Simulation summary

Calculations on Bi₄O₇ (P1̄) with DD-r²SCANH yield a calculated VBM–CBM gap of 2.6 eV. As measured, it has a band gap of 1.89 eV (optical gap quoted from earlier work).
Calculations on Sr2HfS4 (Pbam) (+0.5% uniaxial strain along [010]) with HSE yield a calculated VBM–CBM gap of 2.4 eV.
Calculations on ZrTaTi2 (Fm-3m) with HSE (remark: doubtful: it includes the strain energy of another functional's geometry) yield an enthalpy of formation of 0.2 eV per atom.
With HSE, we obtain for HfSbBi (P4/nmm) a near-Fermi-level density of states (DOS, window half-width ≈ 0.4 eV) of 0.249 states/eV per atom.